At the DFT-r2SCAN level, tetragonal Sr5O3 (I4/mmm) shows a formation energy from the elements of -2.09 eV per atom.
According to r²SCAN with spin-orbit coupling, chalcopyrite ZnGeAs2 (I-42d) has an overall single-axis fraction of the VBM spin texture (r2SCAN) of 50 %, a CB-edge spin splitting Δ_c from r2SCAN of 0.000 meV, a r2SCAN k-linear spin-splitting coefficient at the CBM of 0.03 eV Å, a Rashba-like share of the spin pattern at the bottom of the conduction band (r2SCAN meta-GGA) of 0.00 % and a r2SCAN VBM valley splitting of 0.000 meV.
At the r²SCAN+rVV10 level, tetragonal Si2O3NH (I-42d) shows an average volume per atom of 16.6 Å³ per atom.
At the DFT-r2SCAN level, monoclinic InAg2I5 (C2) shows a formation energy from the elements of -0.46 eV per atom.
At the r²SCAN+U level, orthorhombic Cu2Rb3O5 (Cmcm) shows a ρ_calc of 3.56 g/cm3 and an energy relative to competing phases of 152 meV atom⁻¹.
Experimentally, CsClO4 (F-43m) has a volume of 21.01 Å³/atom (diffraction). According to DFT-r2SCAN, tetragonal CsClO4 (I41/amd) has an average volume per atom of 18.6 Å³ per atom.
Measurements on LiNaB4O7 (Fdd2) find a density of 2.563 g/cm³ (calculated from X-ray cell, X-ray diffraction). At the DFT-r2SCAN level, orthorhombic LiNaB4O7 (Fdd2) shows a ρ_calc of 2.57 g/cm3, an energy relative to competing phases of -10 meV atom⁻¹ and a cohesive energy per atom of 6.21 eV per atom.
At the r²SCAN+U level, BaMgVF6 (Cccm) shows a net spin moment of 0.00 μB per atom.